Simulation summary

According to revPBE, monoclinic ReW3 (space group P2/m) has an electronic density of states near the Fermi level (within about 0.4 eV) of 0.679 states/eV per atom.
At the DFT-PBEsol level, HfWS2Se2 (space group P3m1) (1 + 1 superlattice) shows an electronic density of states near the Fermi level (within about 0.4 eV) of 0.212 states/eV per atom.
According to DFT-PBEsol, KLaHfTiO6 (space group Pmm2) (2 + 2 superlattice) has an atomic volume of 12.8 Å3/atom.
At the DFT-PBE level, orthorhombic GaAlIn2Sc2N6 (space group Pmm2) (1/1 SL) shows a volumetric mass density of 6.118 g/cc, an average nearest-neighbor distance of 2.163 Å, a lattice constant a of 3.153 Å, a unit cell dimension b of 4.565 Å, a c-axis length of 9.434 Å and an average distance from Al to its 6 nearest neighbors of 2.168 Å.
According to MACE-MPA-0 (machine-learned potential), monoclinic Fe2TeSeS2 (space group Pm) (1/1 SL) has a formation enthalpy of -0.30 eV per atom.
According to DFT-PBE, tetragonal WMoO6 (space group P4mm) (1/1 SL) has an atomic volume of 14.5 Å3/atom.
According to revPBE, fcc silver has an atomic volume of 18.4 Å3/atom. When it is measured, the volume is 16.87 Å³/atom (diffraction).
At the DFT-PBEsol level, orthorhombic NiPdCoFe (space group Pmmm) shows a magnetic moment per atom of 1.38 μB/atom. When Fe0.25Co0.25Ni0.25Pd0.25 (alloy, Fm-3m) is measured, the saturation moment per atom is 1.458 μB (50 K, isothermal magnetization curve).
At the PBE+SOC level, orthorhombic Mo6WNb (space group Pmmm) (2/2 SL) shows an electronic density of states near the Fermi level (within about 0.4 eV) of 0.548 states/eV per atom.
At the r2SCAN+D3(BJ) level, a sheet of BiSbSTe2 (two layers, parallel, Te over Sb) (remark: doubtful) shows an ionization potential of 6.20 eV.
At the DFT-PBEsol level, hexagonal AlInO3 (space group P6_3/mmc) shows a formation enthalpy of -2.38 eV per atom.
At the EAM (force field) level, trigonal NiPdCo (space group P3m1) shows an arithmetic mean of the Voigt and Reuss shear moduli of 55.82 GPa, a VRH Young's modulus of 150.0 GPa, an elastic stiffness coefficient c11 of 254.6 GPa, an elastic stiffness coefficient c12 of 122.7 GPa, an elastic stiffness coefficient c13 of 104.6 GPa and an elastic stiffness coefficient c33 of 268.9 GPa.